Formula  Symmetry  Case  Functional  Remark  Average electron effective mass [m₀]  measured
Sb4O4SeTe  C2/m  -  DFT-r2SCAN  -  0.18  -
In2Sc3Al3N8  Cm  with the lattice vectors of In2Ga3Al3N8  DFT-PBE  -  0.33  -
W3MoO12  I4mm  at 2 GPa  DFT-PBEsol  doubtful  0.23  -
YBi2O4Cl  P4/mmm  +1.5% uniaxial strain along [001]  revTPSS  -  0.26  -
In2Ga3AlN6  Cm  -  SCAN  -  0.15  -
InGa5P3As3  P3m1  pressurized to 3 GPa  DFT-PBE  -  0.06  -
HfZrO4  Pc  biaxially strained by +1% in the (010) plane  DFT-PBE  -  1.91  -
SnSi4Ge5  I-4  uniaxial [001] strain of +1.6%, laterally clamped  DFT-PBEsol  -  0.26  -
Li2TeO4  Cmcm  -  r2SCAN+D3(BJ)  -  0.58  -
HfO2  Pca21  -  SCAN  -  1.97  -
GeSi2O6  C222  biaxially strained by +1% in the (100) plane  DFT (LDA)  -  0.66  -
ScNbO4  P-4m2  with the lattice vectors of YNbO4  DFT-PBEsol  doubtful  0.60  -
SrPbHf2O6  Pmm2  -  LAK  doubtful  0.97  -
Al2AsSb  P3m1  -  WC  doubtful: the gap is so narrow that the bands may be inverted  0.10  -
Zn6S5Se  P3m1  biaxially strained by -3% in the (0001) plane  DFT-PBE  -  0.17  -
tetragonal PbTiO3  P4mm  -0.8% [110] uniaxial strain  DFT-r2SCAN  doubtful  0.97  -
GeSi4C5  P3m1  -  DFT-PBE  -  0.37  -
HfSi6C7  R3m  -  DFT-PBE  -  0.98  -
CdSnZn2O4  C2/m  -  DFT (LDA)  -  0.42  -
PbHgS2  R-3m  -  r2SCAN+rVV10  -  0.19  -
AlInGa2O6  P-3m1  biaxially strained by +0.5% in the (0001) plane  GLLB-SC  -  0.32  -
InGaS2  P63mc  -  DFT (LDA)  -  0.14  -
cubic perovskite SrTiO3  -  uniaxial [110] strain of +2.4%, laterally clamped  DFT-PBEsol  -  0.55  SrTiO3 (Pm-3m): electron mass = 1.5 mₑ (a cyclotron mass, at a low temperature, by quantum oscillations, on electron-doped single crystals)
Ba2PbWO6  I4/m  with the lattice vectors of Ba2CaWO6  RPBE  -  0.62  -